Formula, Symmetry, System, Functional, Remark, Result, experiment
In2SeS, -, freestanding sheet, GGA-PBEsol, -, formation energy -0.44 eV/atom, -
tetragonal KNa2Ni2F7, I4/mmm, -, PBE+U, -, average volume per atom 13.4 Å³ per atom, -
alpha-NaS, -, +1.6% equibiaxial strain in (0001), GGA-PBE, -, unit-cell edge length a 7.794 Å; lattice parameter c 5.356 Å; ρ 1.947 g/cm3; avg. NN distance rNN 2.541 Å; min. Na–1NN distance 2.894 Å; d_max from Na to its first coordination shell 2.983 Å, "unstrained NaS (α, Na2O2 type, P-62m): a = 7.629, c = 5.394 Å (X-ray diffraction), density = 2.01 g/cm³"
hexagonal LiY6Ag, P-6m2, -, r²SCAN, -, calculated band gap 0.00 eV, -
Tl2O, -, "freestanding sheet, biaxially strained in plane by +1.5%", PBE+SOC, -, ionization potential (IP) 4.54 eV, -
Ti2SSe3, -, freestanding sheet, GGA-PBE, -, ionization potential (IP) 6.00 eV, -
WCo7, Pmm2, +1.5% biaxial strain in the (100) plane, PET-OMat-S (machine-learned potential), -, average volume per atom 11.6 Å³ per atom, -
monoclinic BaSb2, P21/m, -, GGA-PBEsol, -, average volume per atom 33.8 Å³ per atom, -
NbMo3S8, Pmm2, -2.4% biaxial strain in the (010) plane, GFN1-xTB (tight binding), doubtful: it relaxed to a cell whose proportions differ from the given one's by over 8%, average volume per atom 16.6 Å³ per atom, -
AgAlSSe, R3m, -3% biaxial strain in the (0001) plane, PET-OMAD-S+D3(BJ) (machine-learned potential), -, strain energy per atom 8.849 meV atom⁻¹; mean in-plane stress σ∥ (positive = tensile) -2.100 GPa, -
wurtzite GaN, -, -, GW (G0W0 from PBE), -, calculated band gap 2.62 eV, band gap = 3.5 eV (bulk)
monoclinic SiC, Cm, -, r²SCAN, -, shortest interatomic distance involving Si 1.881 Å, -
orthorhombic Ge4SSe3, Pmm2, under an applied pressure of 3 GPa, rev-vdW-DF2, -, d_max from Ge to its first coordination shell 2.784 Å; relative volume variation -6.974 %, -
tetragonal Pb2AlNbO6, P4/mmm, +1.2% equibiaxial strain in (110), GGA-PBEsol, -, strain energy per atom 3.375 meV atom⁻¹; mean in-plane stress σ∥ (positive = tensile) 3.965 GPa, -
Pb2FeNbO6, P4/mmm, -, GGA-PBEsol, -, ρ 8.773 g/cm3; avg. NN distance rNN 2.108 Å; unit-cell edge length a 3.950 Å; mean Pb-site bond distance (CN = 12) 2.813 Å, "PbNb0.5Fe0.5O3 (alloy, rhombohedral perovskite, R3m): density = 8.47 g/cm³ (ceramic, 298 K, X-ray density, X-ray diffraction)"
triclinic In5Ga3O12, P1, -1% equibiaxial strain in (001), GGA-PBE, doubtful, harmonic average of the effective mass of holes over crystal directions 3.008 m_e, -
SrW6O18, P6/mmm, -, r²SCAN, -, density of states within about 0.4 eV of the Fermi energy 0.168 states/eV per atom, -
orthorhombic Ta2VC3, Immm, "+1.5% (100) biaxial strain, out-of-plane dimension fixed", DFT-LDA, -, avg. NN distance rNN 2.155 Å; min. Ta–1NN distance 2.165 Å; d_max from Ta to its first coordination shell 2.218 Å, -
monoclinic TaNbO5, Pm, -2.25% [100] uniaxial strain, GGA-PBE, -, unit-cell edge length a 3.779 Å; lattice parameter b 3.887 Å; lattice parameter c 6.914 Å; ρ 6.004 g/cm3; avg. NN distance rNN 1.932 Å; min. O–1NN distance 1.880 Å, -
orthorhombic Pb2ZrTiO6, Pmm2, +2.4% equibiaxial strain in (001), GGA-PBE, -, unit-cell edge length a 4.122 Å; lattice parameter b 8.162 Å; lattice parameter c 4.274 Å; ρ 7.502 g/cm3; avg. NN distance rNN 2.055 Å; min. Pb–1NN distance 2.483 Å, -
tetragonal Mn6PtNiN2, P4/mmm, -, r²SCAN, -, average volume per atom 10.2 Å³ per atom, -
orthorhombic CrO3, Ama2, -2.4% equibiaxial strain in (001), GGA-PBE, doubtful, harmonic average of the effective mass of holes over crystal directions 2.618 m_e, -
monoclinic La2ScGaO6, P21/c, -, MACE-MPA-0 (machine-learned potential), -, formation energy -3.27 eV/atom, -
tetragonal TiCo2Ni, P4/mmm, -, r²SCAN, doubtful, magnetization M 0.45 μB/atom, -
AsSbSe2Te, -, sheet, optB86b-vdW, doubtful, EA 4.86 eV, -
Ir3Ge7-type Mo3Sb7, -, -, PW91, doubtful, density of states within about 0.4 eV of the Fermi energy 0.723 states/eV per atom, -
hexagonal SnSiC2, P63mc, -1.6% equibiaxial strain in (0001), GGA-PBE, without LO-TO splitting, maximum zone-center phonon frequency (no LO-TO splitting) 871 cm^-1, -
zinc-blende ZnTe, -, -, GGA-PBEsol, -, ρ 5.735 g/cm3; avg. NN distance rNN 2.628 Å; unit-cell edge length a 6.069 Å; mean Zn-site bond distance (CN = 4) 2.628 Å, "density = 5.668 g/cm³ (sphalerite), a = 6.09 Å (zincblende, 300 K)"
PtZrS4, -, freestanding sheet, DFT-LDA, -, EA 5.12 eV, -
monoclinic SbNb2AsO10, Pm, -, r²SCAN, -, average volume per atom 13.0 Å³ per atom, -
monoclinic Ge2BiSb3Te8, Cm, under an applied pressure of 4 GPa, r²SCAN, -, unit-cell edge length a 26.13 Å; lattice parameter b 4.183 Å; lattice parameter c 7.306 Å; ρ 7.270 g/cm3; avg. NN distance rNN 2.941 Å; min. Sb–1NN distance 2.964 Å, -
tetragonal GaP, I4mm, under an applied pressure of 1.5 GPa, rVV10, without LO-TO splitting, maximum zone-center phonon frequency (no LO-TO splitting) 305 cm^-1, "GaP (zinc blende, F-43m) at ambient pressure: highest zone-centre phonon = 367.3 cm⁻¹ (300 K, Raman scattering)"